First-principles data

Q: What does r2SCAN+rVV10 give for a (1 1 2)-oriented ordered CdTe0.5Se0.5 surface (P-4m2)?
A: The IP is 5.70 eV.

Task: estimate the r²SCAN result for Al2Si2O7 (C2/c).
Answer: mass density 3.19 g/cm³, energy above the convex hull of competing phases 8 meV per atom and cohesive energy of the solid 6.46 eV per atom
When Al2Si2O7 (metakaolinite) is measured, the density is 2.6 g/cm³ (298 K).

Task: estimate the the RPA on the volume (on r2SCAN's orbitals) result for Hf4BN2 (Imma).
Answer: RPA equilibrium volume 13.81 Å^3/atom

Q: What does r²SCAN give for the (011) surface of NaLa2RuO6 (P21/c)?
A: The surface energy per unit area is 1.03 J m-2.

Task: estimate the r2SCAN+rVV10 result for Cs2SiCl6 (Fm-3m).
Answer: V/N 28.5 Å^3/atom

Task: estimate the r2SCAN+rVV10 result for PtSnSi (R-3m).
Answer: V/N 19.6 Å^3/atom

Q: What does r²SCAN give for Ca4Ni3C5 (C2/m)?
A: The V/N is 15.5 Å^3/atom.

Q: What does r²SCAN give for a (10-12)-oriented Mg9Si5 surface (P63/m)?
A: The E_vac − EF is 4.17 eV.

Q: What does HSE06 give for Sm2PdO4 (Cmce) (remark: 4f levels left out)?
A: The theoretical lowest direct bandgap is 1.78 eV.

Q: What does OFR2 give for rock-salt titanium carbide (Fm-3m)?
A: The V/N is 10.1 Å^3/atom.
Experimentally, TiC (Fm-3m) has a volume of 10.13 Å³/atom (diffraction).

Task: estimate the r2SCAN+rVV10 result for Bi2O2S (Pnnm).
Answer: net magnetization 0.00 Bohr magnetons per atom

Q: What does r2SCAN+rVV10 give for c-sodium thiophosphate?
A: The incompressibility is 29 GPa.

Task: estimate the r2SCAN+U result for Fe2ZrO5 (Cmcm).
Answer: highest magnetic moment on any atom 3.91 μB, saturation magnetic polarisation Js 0.00 T and energy by which FM order is favored over the best competing order -98 meV per magnetic atom

Q: What does diffusion Monte Carlo on cohesion (with LDA's fixed nodes, against r2SCAN) give for CsCl-type CsI (Pm-3m)?
A: The cohesive energy correction ΔE_coh from diffusion quantum Monte Carlo is 0.18 eV per atom.

Q: What does r²SCAN give for a (2 2 1)-oriented Ta3Ga2 surface (P4/mbm)?
A: The E_vac − EF is 4.53 eV.

Task: estimate the r²SCAN result for Dy4NiHg (F-43m) (remark: 4f moments left out).
Answer: net magnetization 0.00 Bohr magnetons per atom